Simulation summary

We ran LDA on Sb$_2$S$_2$Se (#166) ((0001) plane strained biaxially by -0.75%) (remark: doubtful: it relaxed to a cell whose proportions differ from the given one's by over 8%) and found that its volume is 23.8 Å³ per atom.
When Cd2HgS2Te (I-4m2) is calculated with PBEsol, the volume is 27.9 Å³ per atom.
We ran r²SCAN on TaCo$_2$Al (#225) (ε_[110] = -1.5%, uniaxial) and found that its volume is 12.9 Å³ per atom.
When Al$_3$P$_2$As (#186) is calculated with vdW-DF2, the volume is 23.0 Å³ per atom.
When LaScInN$_3$ (#44) is calculated with r2SCAN+rVV10, the volume is 14.6 Å³ per atom.
When stannite CZTS (ε_[100] = -1.5%, uniaxial) is calculated with LDA, the volume is 18.8 Å³ per atom. As measured, unstrained Cu2ZnSnS4 (I-4) has a volume of 20.02 Å³/atom (293 K, diffraction).
When ZrTiN2 (R-3m) is calculated with r²SCAN, the volume is 10.8 Å³ per atom.
We ran r²SCAN on LaSc$_5$O$_9$ (#8) and found that its volume is 12.0 Å³ per atom.